DFT results

With HSEsol, we obtain for Zn$_2$TiSi (P4/mmm) (+2% biaxial strain in the (001) plane, other dimensions held) a density of states within about 0.2 eV of the Fermi level of 0.206 states/eV per atom, a mean Fermi velocity of 8.614 10⁵ m/s, an energy relative to the unstrained cell of 11.48 meV/atom and a mean in-plane stress, positive in tension of 6.264 GPa. With PET-OMat-S (machine-learned potential), we obtain for RhIrRuTa (Pmmm) a formation energy of -0.5 eV/atom. Calculations on HgLi$_2$SiSe$_4$ (I$\bar{4}$2m) with rev-vdW-DF2 yield a lowest optical phonon at the zone centre (negative if imaginary) of 38.76 cm⁻¹. With PBEsol, we obtain for Li$_4$IClBr$_2$ (I$\bar{4}$) a mean electronic relative permittivity of 2.929, a long-wavelength refractive index (mean over directions) of 1.712 and a birefringence (extraordinary less ordinary index) of 0.000. Calculations on CuCa$_3$Sr (Pm$\bar{3}$m) with r²SCAN+rVV10 yield a formation energy of 0.0 eV/atom. With SOGGA, we obtain for NiAs-type IrSn (P63/mmc) (+0.5% biaxial strain in the (11-20) plane) a volume of 19 Å³/atom. Measurements on unstrained IrSn (P63/mmc) find a volume of 19.05 Å³/atom (diffraction). With vdW-DF-cx, we obtain for CaSr$_3$K$_2$Rb$_2$Sb$_4$ (Fmm2) (remark: doubtful: it includes the strain energy of another functional's geometry) a formation energy of -0.8 eV/atom. Calculations on Pd$_3$Mo (R$\bar{3}$m) with OFR2 yield a volume of 15 Å³/atom. With PET-OMat-S (machine-learned potential), we obtain for Nb$_2$ZrCN$_2$ (Imm2) a lowest optical phonon at the zone centre (negative if imaginary) of 124.7 cm⁻¹. Calculations on GaCoMn$_2$ (F$\bar{4}$3m) (+3.6% biaxial strain in the (001) plane) with HSE06 (remark: without LO-TO splitting) yield a highest zone-center phonon frequency of 235 cm-1. With PBEsol+SOC, we obtain for RuRb$_4$O$_4$ (C2/m) (+3.38% shear strain between [100] and [010]) a net magnetic moment of 0.2 μB/atom. Calculations on Al$_2$InBSb$_4$ (Amm2) with BEEF-vdW yield a formation energy of 0.2 eV/atom. With BEEF-vdW, we obtain for ordered Zr$_{0.5}$Ti$_{0.5}$Zn$_2$ (F$\bar{4}$3m) a density of states within about 0.2 eV of the Fermi level of 0.574 states/eV per atom, a spin polarisation near the Fermi level of -4.59 % and a largest spin moment on one atom of 1.156 μB. With PBEsol, we obtain for ordered InP$_{0.2}$As$_{0.8}$ (I$\bar{4}$m2) (+2.4% biaxial strain in the (001) plane) a volume of 28 Å³/atom. Calculations on ordered Al$_{0.6}$Ga$_{0.4}$As (R3m) with PBEsol yield a volume of 23 Å³/atom. With r2SCAN, we obtain for PtSnZrSe$_6$ (Cm) (remark: doubtful: it includes the strain energy of another functional's geometry) a formation energy of -0.8 eV/atom. With PBEsol, we obtain for B$_2$CTe (I$\bar{4}$2d) a volume of 11 Å³/atom. Calculations on SnMg$_3$Te$_4$ (I$\bar{4}$2m) with PBEsol yield a hole mass (harmonic mean over directions) of 0.599 m_e. Calculations on LaNiAgGa (R3m) with r2SCAN yield a volume of 21 Å³/atom. With rSCAN, we obtain for Y$_2$CaO$_4$ (Fd$\bar{3}$m) (remark: doubtful: it includes the strain energy of another functional's geometry) a formation energy of -3.7 eV/atom. Calculations on cubic YOH (F$\bar{4}$3m) with HSE06 yield a formation energy of -2.4 eV/atom. Calculations on AgLaSn (P4/nmm) with r2SCAN yield a theoretical band gap of 0.0 eV. With PET-OMat-S (machine-learned potential), we obtain for CoRuZrSc (P4mm) (+2.4% biaxial strain in the (100) plane, other dimensions held) an energy relative to the unstrained cell of 18.63 meV/atom and a mean in-plane stress, positive in tension of 7.154 GPa. Calculations on In3Al5P6As2 (R3m) with PBEsol yield a theoretical smallest direct gap of 0.976 eV. With PBEsol, we obtain for Y3PSe2 (P-3m1) a formation energy of -1.9 eV/atom. Calculations on CrP (Cmcm) with PET-OMat-S (machine-learned potential) (remark: without LO-TO splitting) yield a highest zone-center phonon frequency of 481 cm-1. With MACE-MPA-0 (machine-learned potential), we obtain for MgSc$_2$O$_4$ (R3m) a lowest optical phonon at the zone centre (negative if imaginary) of 99.46 cm⁻¹. With PBEsol, we obtain for BaAuSi3 (I4mm) a volume of 20 Å³/atom. Calculations on Na2SnGeCl6 (R3) with HSE06 (remark: doubtful: it includes the strain energy of another functional's geometry) yield an energy of mixing from NaGeCl3 and NaSnCl3 in the R3c structure of 2.107 meV/atom. Calculations on Bi2Si2O7 (C2/m) (at 12 GPa) with PBEsol yield a volume of 12 Å³/atom. With r2SCAN, we obtain for rubidium aluminate (I$\bar{4}$2d) a hole mass (harmonic mean over directions) of 1.825 m_e. Calculations on lead zirconate titanate 50/50 (Cm) (-3% biaxial strain in the (010) plane) with MACE-MPA-0 (machine-learned potential) (remark: doubtful; without LO-TO splitting) yield a highest zone-center phonon frequency of 765 cm-1.